Calculated properties

r2SCAN+U predicts that V₄O₅F₇ (space group P1) has a G of 49 GPa and a Young's modulus (Y) of 100 GPa.
r2SCAN+rVV10 predicts that Ag₂TaNbTe₅ (space group Cmc2₁) has a computed band gap of 0.00 eV.
r2SCAN predicts that a (101̄3)-oriented surface of LaPtAl (space group P6̄m2) has a γ_surf of 1.05 J/m².
r2SCAN+rVV10 predicts that PtHf₂S₅ (space group P1̄) has a mean atomic volume of 22.3 Å3/atom.
r2SCAN predicts that NiTi₂NbN₅ (space group Cm) has a ΔHf of -1.09 eV per atom.
r2SCAN+rVV10 predicts that Pt3GeSe5 (space group Cm) has a ρ_calc of 9.14 g cm⁻³, an energy above the convex hull of competing phases of 35 meV per atom, a cohesive energy of 4.46 eV per atom and a density of states at the Fermi level of 0.14 per eV per atom.
r2SCAN+rVV10 gives ScGaHfO₅ (space group P1̄) a ΔHf of -3.32 eV per atom.
r2SCAN predicts that MnCoGe₄ (space group I4/m) has a net magnetization of 0.15 μ_B/atom.
r2SCAN+rVV10 gives TiRu₂Te₆ (space group Pnnm) (ISPIN = 1) a mean atomic volume of 25.3 Å3/atom.
DD-r2SCANH with spin-orbit coupling predicts that BiNbO4 (space group P3) has a computed band gap of 4.76 eV. Measurements on BiNbO4 (phase not stated) find a band gap of 2.6 eV.
r2SCAN gives LiLa₃HfTiO₉ (space group P2₁/c) a ΔHf of -3.58 eV per atom.
r2SCAN predicts that La2MnPN2 (space group P4/mmm) has a ΔHf of -1.37 eV per atom.
r2SCAN, by a search for non-collinear orders gives Mn₂AlGe (space group P4/mmm) a M_tot (noncollinear) of 0.00 μB per formula unit.
r2SCAN+rVV10 predicts that GeSiN₂S (space group Pca2₁) has a mean atomic volume of 15.1 Å3/atom.
r2SCAN+U gives Li₂WTcO₆ (space group R3) a K0 of 153 GPa.
r2SCAN gives CaIn₂ (space group Fd3̄m) a K0 of 46 GPa.
r2SCAN gives rutile MnO₂ a largest atom-resolved magnetic moment of 2.39 Bohr magnetons, a magnetisation μ0M of 0.00 T and an energy gain of the FM state over the most stable alternative spin configuration of -58.8 meV per magnetic atom. When MnO2 (P42/mnm) is measured, the ordered moment is 2.34 μB (for Mn).
r2SCAN predicts that monoclinic CuF₂ (space group P2₁/c) has a ρ_calc of 4.90 g cm⁻³, an energy above the convex hull of competing phases of -198 meV per atom and a cohesive energy of 3.69 eV per atom. Measurements on it find a density of 4.85 g/cm³ and a cohesive energy of 3.55 eV per atom (heats of formation).
r2SCAN predicts that Mg₂NiTi₅N₈ (space group R3̄m) has a mean atomic volume of 9.6 Å3/atom.
r2SCAN gives Mn₃Ru₄Ir₉ (space group R3̄m) a mean atomic volume of 13.9 Å3/atom.
r2SCAN+D4 gives CuCrF₈ (space group I4/m) a ΔHf of -2.10 eV per atom.
spin-polarised G₀W₀@HSE06 (with r2SCAN+U's spin-orbit coupling added) predicts that Fe₂GaVO₆ (space group R3) (start: HSE06) has a SOC-corrected G₀W₀ bandgap (HSE06 starting point) of 2.24 eV, a splitting between majority- and minority-spin CBMs (HSE06-based G0W0, SOC included) of 1.74 eV and a separation between the CBM and the lowest empty d state in spin-orbit-corrected one-shot GW starting from HSE06 of 0.00 eV.
G₀W₀@r2SCAN, before the exciton predicts that Cs4Mg3F10 (space group Cmce) has a computed Eg (G0W0, no excitonic correction) of 10.84 eV.
HSE06, with r2SCAN's spin-orbit correction gives ThTe2I2 (space group P-1) (light: 520, lifetime: 1, gap: HSE06, bands: semilocal) a computed energy gap of the cell's light-absorbing material of 1.92 eV.